1. Co₂GeTeTi₂(100) surface (I4̄2d), no spin: r²SCAN surface energy σ 2.0 J m⁻²
2. ZrTaC2 (P63/mmc), (10-13) surface: r²SCAN surface energy σ 2.5 J m⁻²
3. Cu₃HgMg₃O₈Sb (R3̄m): r²SCAN+rVV10 magnetic moment 0.0 μB per atom
4. Ag₄Ga₄HfSc₇ (P4̄3m): r²SCAN theoretical density 6.47 g cm⁻³, E_hull (compound itself excluded from the hull) 47 meV/atom, E_coh per atom 4.04 eV atom⁻¹, DOS(EF) 0.36 per eV per atom
5. Ba₃GaN₃ (P6₃/m): r²SCAN magnetic moment 0.0 μB per atom
6. MnN₄Ta₃ (Cmcm): r²SCAN+rVV10 atomic volume 10 Å3/atom
7. Bi₃GaO₆ (Cmc2₁): r²SCAN+rVV10 atomic volume 15 Å3/atom
8. CrGe3Te5 (P3m1): r²SCAN+rVV10 (remark: the magnetic order is undecided) magnetic moment 0.0 μB per atom
9. red mercuric iodide: HSE06+D3 atomic volume 39 Å3/atom [experiment: volume = 39.46 Å³/atom (diffraction)]
10. Co₂Fe₂GaTe (P6̄), double counting: fixed, kelvin: 600: r²SCAN+DMFT at 600 K with a fixed double counting, paramagnetic PM-state E_gap (DMFT) 0.0 eV, largest screened local moment along one axis from paramagnetic DMFT 2.07 μB, largest single-axis instantaneous local moment from dynamical mean-field theory 2.48 μB
11. Fe2ReIn (Cmcm): r²SCAN atomic volume 16 Å3/atom
12. C15 Fe₂Zr (Fd3̄m): r²SCAN elastic shear modulus 85 GPa, Young's modulus E 210 GPa [experiment: shear modulus = 73.9 GPa (polycrystal, sound velocities), Young's modulus = 186 GPa (polycrystal, sound velocities)]
13. As₃Ga₂InTeZn (Cmc2₁): HSE calculated minimum direct band gap 1.17 eV, calculated band gap in the presence of spin-orbit coupling 1.05 eV
14. Ca2VWO6 (P21/c), (111) surface: r²SCAN+U surface energy σ 1.4 J m⁻²
15. LiNiSn (P6₃/mmc): r²SCAN+rVV10 magnetic moment 0.0 μB per atom
16. Sr2LaAl2O7 (I4/mmm), neutral O vacancy, O-rich: r²SCAN E_form -0.3 eV
17. Ti47VGe47B (Pm): r²SCAN (remark: the magnetic order is undecided) maximum on-site magnetic moment 0.64 μB, spontaneous magnetization 0.00 T, Fermi-level spin polarization magnitude 4 %
18. N₁₆Sc₇Ta₈ (P3̄m1): r²SCAN elastic shear modulus 193 GPa, Young's modulus E 469 GPa
19. Fe₇InS₃₂Sc₁₅Sr (Cm): r²SCAN atomic volume 21 Å3/atom
20. Ge₂O₆Ti (C2/c): HSE calculated minimum direct band gap 5.27 eV, calculated band gap in the presence of spin-orbit coupling 5.21 eV, theoretical density 4.14 g cm⁻³, E_hull (compound itself excluded from the hull) 26 meV/atom
21. Pb2Hf2Ge11O30 (C2/m): HSE calculated band gap in the presence of spin-orbit coupling 2.69 eV
22. AgLu₁₅O₅₆Ti₁₆ (C2/m): r²SCAN enthalpy of formation -3.5 eV atom⁻¹
23. BaInPbPdRh(100) surface (P4/nmm): r²SCAN vacuum work function 3.5 eV
24. HgSn8Se8 (P213), no spin: r²SCAN+rVV10 atomic volume 29 Å3/atom
25. AlInS₃ (P6₁): HSE calculated energy gap 3.5 eV
26. K7SrAl8O15N (P-1): r²SCAN bulk modulus K 77 GPa
27. Mo₂Ni₃Pd₃W(010) surface (Ama2), no spin: r²SCAN surface energy σ 2.4 J m⁻²
28. Ag2HgSnS4 (I-4), (103) surface: r²SCAN+rVV10 surface energy σ 0.5 J m⁻²
29. GeN₂Sr (P2₁/c): r²SCAN bulk modulus K 99 GPa
30. Dy₃InSe₆ (Pnnm), gap: HSE06, wavelength: 589, thickness: 500: r²SCAN with independent particles and HSE06's gap difference in optical absorption threshold between polarizations 0.24 eV, α at λ = 589 nm 2.77 per μm, maximum theoretical power conversion efficiency (PCE) of a solar absorber layer 500 nm thick 20.2 %, independent-particle electronic dielectric constant 8.54
31. Ti3SiB4 (P-6m2): r²SCAN magnetic moment 0.0 μB per atom
32. Y4BiS2 (Cmcm): r²SCAN+rVV10 atomic volume 25 Å3/atom